At the AM05 level, Mg2HfTiO6 (space group R3) (remark: doubtful: it includes the strain energy of another functional's geometry) shows an energy of mixing ΔE_mix (reference states: MgTiO3 and MgHfO3, both in space group R-3) of 3.997 meV atom⁻¹. At the r2SCAN meta-GGA level, LaB2C2 (space group P4/mbm) shows a resistivity ρ at 300 K of 14.4 micro-ohm cm. At the vdW-DF3-opt1 level, HgMgC4N4S4 (space group I-4) (remark: doubtful: it relaxed to a cell whose proportions differ from the given one's by over 8%) shows an E_f of -0.09 eV/atom. According to DFT (PBEsol), PbZn3TeSe2S (space group Pm) has a harmonic average of the effective mass of holes over crystal directions of 0.722 m₀, a G_Hill of 15.22 GPa, an E_Hill of 41.02 GPa, a highest Γ-point phonon frequency of the simulation cell of 304.7 cm^-1, an energy of mixing ΔE_mix (reference states: PbZn3TeSe3 and PbZn3TeS3, both in space group Pm) of -8.415 meV atom⁻¹ and a ν (Hill average) of 0.348. According to BEEF-vdW, ZrSe2 (space group R-3m) has a calculated Eg of 0.45 eV. Experimentally, ZrSe2 (P-3m1) has a band gap of 1.2 eV. According to LAK, WMoRu4Rh2 (space group Amm2) (at the lattice parameters of WMoRu4Ag2) has a near-Fermi-level density of states (DOS, window half-width ≈ 0.2 eV) of 0.639 states/eV per atom. At the DFT (PBEsol) level, BaAgIn2Ge (space group Imm2) (on the lattice of BaMgIn2Ge) shows a resistivity ρ at 300 K of 43.3 micro-ohm cm. According to HSE06 hybrid DFT, In3Ga5As8 (space group R3m) has a calculated Eg of 0.59 eV. At the DFT-LDA level, TaNbCSe2 (space group C2/m) shows a near-Fermi-level density of states (DOS, window half-width ≈ 0.4 eV) of 0.232 states/eV per atom. At the DFT (PBEsol) level, RbMgAsBrCl5 (space group P1) shows an electron band mass of 1.50 m₀. According to rVV10, Al2ZrN2 (space group C2/m) has a near-Fermi-level density of states (DOS, window half-width ≈ 0.4 eV) of 0.264 states/eV per atom. According to HSE06 hybrid DFT, chalcopyrite MgSiN2 (+3% [110] uniaxial strain) has a calculated Eg of 4.86 eV. As measured, unstrained MgSiN2 (wurtzite-type superstructure, orthorhombic, Pna21) has a band gap of 5.6 eV (powder, X-ray absorption and emission spectroscopy).